Simulation summary

crystal  symmetry  system  functional  result  experiment
cubic K2GeBr6  Fm-3m  -  HSE06+D3  volume 29.4 Å³/atom  -
tetragonal YIn  P4/mmm  without spin polarization  DFT-r2SCAN  density 6.41 g/cm³; cohesive energy 3.87 eV/atom; states at Fermi level 0.50 per eV per atom  -
triclinic K2S2O7  P1  -  DFT-HSE06  calculated band gap 7.17 eV  -
Ni2VAl  Fm-3m  -  DFT-r2SCAN  shear modulus 64 GPa; Young's modulus 175 GPa  -
Cr(SO4)Cl  C2/c  -  r2SCAN+U  volume 13.6 Å³/atom  -
RhPt3Zn4  I4/mmm  -  DFT-r2SCAN  bulk modulus 199 GPa  -
tetragonal Mg2Co5NiC2  P4/mmm  -  DFT-r2SCAN  volume 10.7 Å³/atom  -
monoclinic NiMnVO5  C2/c  -  PBE+U  calculated least direct gap 1.07 eV  -
orthorhombic Mg3V5O8  C222  -  r2SCAN+U  magnetic moment 0.19 μB/atom  -
orthorhombic Ag3AsS4  Pmn2_1  -  r2SCAN+rVV10  volume 21.8 Å³/atom  volume 22.33 Å³/atom (diffraction)
zinc-blende GaP  F-43m  -  r2SCAN, on the structure from r2SCAN  electronic permittivity in r2SCAN 9.36  electronic permittivity 9.04 (zincblende)
tetragonal Mn3Ni2PtAs3  I-4m2  -  DFT-r2SCAN  bulk modulus 126 GPa  -